Simulation summary

WMoTe4 [P-6m2], at 4 GPa
functional: GW (G0W0 from PBE)
computed E_gap: 0.80 eV

CdI2-type platinum(IV) selenide, -2.25% biaxial strain in the (0001) plane
functional: PBE+D3(BJ)
lattice parameter a: 3.687 Å
cell parameter along the c axis: 4.984 Å
theoretical density: 9.990 g cm⁻³
average distance from each atom to its closest neighbor: 2.509 Å
minimum distance from Pt to its nearest neighbors: 2.509 Å
maximum first-shell Pt–neighbour separation r_max: 2.509 Å
experiment: unstrained PtSe2 (1T bulk, P-3m1): a = 3.727 Å; unstrained PtSe2 (P-3m1): density = 9.53 g/cm³

MgCd2Te3 [P3m1], +1% biaxial strain in the (0001) plane
functional: GGA-PBEsol
remark: without LO-TO splitting
ω_max(Γ): 253 cm-1

Mo3GeSi5 [Cm]
functional: GGA-PBE
volume: 13.8 Å^3/atom

alpha-trisilicon tetranitride
functional: r²SCAN
softest optical mode frequency at q = 0 (negative if unstable): 203.2 cm-1

PdNi6Al [P4/mmm], +1.6% biaxial strain in the (001) plane
functional: GGA-PBEsol
magnetization M: 0.29 μB/atom

Lu2Ru3Fe3Si4 [P2/m, no. 10]
functional: GGA-PBEsol
avg. NN distance at the Lu site (20 neighbors): 3.184 Å

V3Fe3Sn2 [P-6m2], +1.5% uniaxial strain along [0001]
functional: GGA-PBE
average lateral strain: -0.421 %

LiHgFeF6 [P-31c, no. 163]
functional: PBE+U
magnetization M: 0.00 μB/atom

ordered Ge0.25Si0.75 [R3m, no. 160], +1.5% biaxial strain in the (0001) plane
functional: HSE
computed E_gap: 1.08 eV

Cr2VWMn4 [R-3m]
functional: PET-OMat-S (machine-learned potential)
elastic stiffness constant C44: 102.7 GPa
VRH Poisson's ratio: 0.300
isotropic aggregate V_P: 6.041 km s⁻¹
transverse sound velocity v_t of the polycrystalline aggregate: 3.232 km s⁻¹
elastic Debye temperature θ_D: 470.3 K

ordered In1.5Ga0.5O3 [R-3, no. 148], R-3 order with 12% unlike pairs
functional: r2SCAN0
remark: doubtful: it includes the strain energy of another functional's geometry
configurational energy (R3 ordering taken as zero): 9.630 meV per atom